K2Sc3InSe6 in C2/m
functional: HSE06 hybrid DFT
calculated energy gap: 1.74 eV

Mg4InGa7Te16 in P-4
functional: r2SCAN meta-GGA
density ρ: 4.96 g/cm³
decomposition energy (negative if stable): 19 meV atom⁻¹
E_coh per atom: 2.92 eV per atom

CuO2 in Pnnm, (120) surface
functional: r²SCAN+U+rVV10
γ_surf: 0.76 J/m2

K2CdO2 in C2/c
functional: r2SCAN meta-GGA
incompressibility: 47 GPa

Mn3Co2As5 in R-3m
functional: r2SCAN meta-GGA
maximum local magnetic moment: 3.88 μ_B
magnetization: 0.91 T
Fermi-level spin polarization magnitude: 59 %
magnetic energy difference ΔE = E_other − E_FM (lowest-energy other order): 43 meV per magnetic atom

SrPt4P6 in C2/m
functional: r2SCAN meta-GGA
incompressibility: 151 GPa

PbVO4 in Pnnm
functional: r²SCAN+U
calculated energy gap: 1.53 eV

Na2Mg2Hf4AgCdB10 in P3m1
functional: r2SCAN meta-GGA
magnetic moment: 0.00 μB per atom

Li5CuS3 in Imm2
functional: HSE06 hybrid DFT
enthalpy of formation: -1.27 eV per atom

TaIrSn in F-43m
functional: r²SCAN+rVV10
magnetic moment: 0.00 μB per atom

SiPSe in C2
functional: rev-vdW-DF2
magnetic moment: 0.00 μB per atom

Au3Cd5 in I4/mcm
functional: r2SCAN meta-GGA
enthalpy of formation: -0.21 eV per atom

CaYNiTaO6 in P21
functional: r²SCAN+U
incompressibility: 172 GPa

Nb3Cd in C2/m
functional: r2SCAN meta-GGA
V/N: 18.6 A^3/atom

Pd5Bi in P-3m1
functional: r2SCAN meta-GGA
shear modulus G: 42 GPa
modulus of elasticity: 116 GPa

K2PbSnCl6 in P21/c
functional: r²SCAN+rVV10
incompressibility: 22 GPa

KPb2BiSe2S2 in C2/m
functional: r²SCAN+rVV10
incompressibility: 38 GPa

NaRh3GeO8 in R-3m
functional: r2SCAN meta-GGA
V/N: 13.0 A^3/atom

TlSr2InV2O10 in P-1
functional: HSE06 hybrid DFT
calculated energy gap: 4.13 eV

Ni2GeSb in P-6m2
functional: r2SCAN meta-GGA
enthalpy of formation: -0.22 eV per atom

Tl3Zr6N4(0001) slab in P63/mmc
functional: r2SCAN meta-GGA
vacuum work function: 4.23 eV

Cs2ZnTe2 in P42/mcm
functional: r²SCAN+rVV10
calculated energy gap: 2.35 eV

LiScSe2 in R-3m
functional: HSE06 hybrid DFT
calculated energy gap: 2.01 eV

SrSi6N8 in Pmn21
functional: G₀W₀@r²SCAN (with r²SCAN's spin-orbit coupling added)
calculated smallest direct gap from G0W0 with spin-orbit coupling: 4.30 eV
calculated minimum direct gap minus fundamental gap from G0W0 with spin-orbit coupling: 0.33 eV

BaBeTe2 in I4/mcm
functional: r²SCAN+rVV10
shear modulus G: 29 GPa
modulus of elasticity: 71 GPa

TlAl7P8S32 in P-4
functional: HSE06+D3
enthalpy of formation: -0.61 eV per atom

La3Bi5O8I8 in P4mm
functional: r²SCAN+rVV10
incompressibility: 34 GPa

Pt10As3Te17 in P-1, no spin
functional: r2SCAN meta-GGA
V/N: 24.9 A^3/atom

Co39Ni40 in I4/m
functional: r2SCAN meta-GGA
maximum local magnetic moment: 2.08 μ_B
magnetization: 1.40 T
Fermi-level spin polarization magnitude: 59 %
magnetic energy difference ΔE = E_other − E_FM (lowest-energy other order): 52 meV per magnetic atom

WMoTeSe3 in Cm
functional: HSE06 hybrid DFT
calculated energy gap: 1.19 eV

MgZn2Te2Se in P3m1
functional: r2SCAN meta-GGA
V/N: 27.9 A^3/atom

manganese tungsten oxide in P2/c
functional: r2SCAN meta-GGA
V/N: 11.4 A^3/atom
experiment: volume 11.50 Å³/atom (diffraction)